First-principles data

With DFT (LDA), we obtain for rock-salt HfN (space group Fm-3m) (+1.5% biaxial strain in the (001) plane) a N(E) within ~0.2 eV of EF of 0.296 states/eV per atom, a mean magnitude of the group velocity on the Fermi surface of 11.01 10⁵ m/s, a strain energy of 11.21 meV per atom and a mean biaxial stress (tension positive) of 10.31 GPa.
Calculations on In4TeSe2S (space group P3m1) with PBE+D3(BJ) yield a lowest zone-center optical phonon frequency (negative if imaginary) of 16.04 cm⁻¹.
With DFT (PBEsol), we obtain for KLiTa2O6 (space group R32) a mean atomic volume of 12.0 A^3/atom.
With PET-OMat-S (machine-learned potential), we obtain for W3Co3Ge2Si (space group P-62m) a stiffness matrix element C44 of 125.1 GPa, a Voigt-Reuss-Hill Poisson ratio ν_VRH of 0.300, a longitudinal sound speed in the polycrystalline material of 5.496 km s⁻¹, a polycrystalline shear wave velocity of 2.935 km s⁻¹ and a θD from elastic constants of 412.6 K.
Calculations on GeSi5 (space group P3m1) (+2% uniaxial strain along [0001], other dimensions held) with HSE06@PBE yield a calculated Eg^dir of 1.894 eV.
Calculations on AlB2-type tantalum diboride (space group P6/mmm) with DFT (r2SCAN) yield a mean atomic volume of 9.1 A^3/atom. Measurements on TaB2 (P6/mmm) find a volume of 8.93 Å³/atom (diffraction).
Calculations on LaNbO4 (lanthanum niobate) (space group Cmmm) (at 1.5 gigapascals) with DFT (PBEsol) yield a mh* (harmonic average over directions) of 1.304 mₑ.
With DFT (r2SCAN), we obtain for TaNbWC3 (space group P3m1) (-1% (0001) biaxial strain) an a-axis lattice constant of 3.105 Å, a c-axis length of 7.757 Å, a mass per unit volume of 12.66 g/cm^3, an average nearest-neighbor distance of 2.197 Å, a shortest bond length from Ta to its first coordination sphere of 2.203 Å and a maximum first-shell bond length around tantalum of 2.225 Å.
With SevenNet-l3i5 (machine-learned potential), we obtain for YLu2F9 (space group P-3m1) a stiffness matrix element C44 of 25.11 GPa.
With DFT (r2SCAN), we obtain for Ti2VMoN2 (space group Imm2) (+2% [010] uniaxial strain, lateral dimensions fixed) a N(E) within ~0.2 eV of EF of 0.647 states/eV per atom, a strain energy of 6.085 meV per atom and a σ_uniaxial (tensile > 0) of 8.069 GPa.
With DFT (PBEsol), we obtain for InGaAl4N6 (space group Cm) (-1.5% uniaxial strain along [010]) a mean atomic volume of 11.3 A^3/atom.
Calculations on BaMn2F8 (space group I422) with DFT (r2SCAN) yield a calculated gap between occupied and unoccupied bands at the sampled k-points (may overestimate the band gap, reported as 0 below 0.1 eV) of 3.23 eV.
Calculations on Hf3ZrO8 (space group Pmm2) (at 6 GPa) with DFT (r2SCAN) yield a mean atomic volume of 10.8 A^3/atom.
With DFT (r2SCAN), we obtain for SnGeSi2O8 (space group Cmm2) (-2% (001) biaxial strain) a mh* (harmonic average over directions) of 1.343 mₑ, a strain energy of 11.61 meV per atom and a mean biaxial stress (tension positive) of -9.955 GPa.
Calculations on NbNO (space group I41md) with DFT (PBE) yield a mh* (harmonic average over directions) of 0.500 mₑ.
Calculations on rock-salt hafnium monocarbide ((110)-plane biaxial strain: +3%, cell clamped out of plane) with PBE+SOC yield a N(E) within ~0.2 eV of EF of 0.143 states/eV per atom.
Calculations on HfZrCSe (space group R3m) (-1.2% (0001) biaxial strain) with DFT (PBEsol) yield an out-of-plane strain ε⊥ for the (0001) orientation of 0.855 %.
Calculations on K3Sb2Cl9 (space group P321) (-3% (0001) biaxial strain) with optB88-vdW yield an effective mass of electrons of 0.97 mₑ.
Calculations on Mg3O2Te (space group P-3m1) with DFT (PBE) (remark: doubtful: differences from other cells or methods may come from unequal k-meshes, smearings or other settings) yield a B0 of 84 GPa.
Calculations on Ag2Cu3Cl4Br (space group R3m) with DFT (PBE) yield an E_f of -0.40 eV per atom.
Calculations on Sc2Ge3Se6 (space group R3m) with DFT (LDA) yield a N(E) within ~0.4 eV of EF of 0.209 states/eV per atom.
With PET-OMat-S (machine-learned potential), we obtain for NbSiC2 (space group P63mc) a B0 of 184 GPa.
Calculations on MgCd3Zn3O7 (space group Cm) with MACE-MPA-0 (machine-learned potential) yield a shear modulus (VRH average) of 28.96 GPa, a VRH Young's modulus of 79.51 GPa, a Voigt-Reuss-Hill Poisson ratio ν_VRH of 0.372, a longitudinal sound speed in the polycrystalline material of 5.037 km s⁻¹, a polycrystalline shear wave velocity of 2.270 km s⁻¹ and a θD from elastic constants of 315.3 K.
With PET-OMat-S (machine-learned potential), we obtain for Co (cobalt) (space group Im-3m) (remark: doubtful: the cell is unstable against strain in DFT) a stiffness matrix element C11 of 130.4 GPa, a stiffness matrix element C12 of 192.3 GPa and a stiffness matrix element C44 of 138.1 GPa.
Calculations on Pt2Al3 (space group P-3m1) with TPSS yield a N(E) within ~0.2 eV of EF of 0.175 states/eV per atom.
With WC, we obtain for AuNiIn8 (space group C222) (remark: doubtful: it includes the strain energy of another functional's geometry) an E_f of -0.08 eV per atom.
Calculations on NaTlF4 (space group R-3m) with HSE06@PBE yield a calculated Eg^dir of 5.459 eV.
With SevenNet-0+D3(BJ) (machine-learned potential), we obtain for AlTaO4 (aluminium tantalate) (space group P2/c) (at 3 gigapascals) an enthalpy difference with respect to the P-4m2 structure of -219.3 meV per atom.
Calculations on nitratine (sodium nitrate) (space group R-3c) with PET-MAD-S 1.6 (machine-learned potential) (remark: without LO-TO splitting) yield a highest phonon wavenumber at q = 0 (without LO–TO splitting) of 1367 cm⁻¹. As measured, NaNO3 (R-3c) has a highest zone-centre phonon of 1384 cm⁻¹ (powder, film, micro-Raman).
With DFT (r2SCAN), we obtain for rock-salt YbSe (space group Fm-3m) a mean atomic volume of 24.7 A^3/atom. As measured, it has a volume of 26.09 Å³/atom (diffraction).
With PET-OMat-S (machine-learned potential), we obtain for GaInAlN3 (space group P3m1) a lowest zone-center optical phonon frequency (negative if imaginary) of 112.0 cm⁻¹.
With DFT (PBE), we obtain for BeZnS2 (space group P3m1) (+3% biaxial strain in the (0001) plane) a mean atomic volume of 18.1 A^3/atom.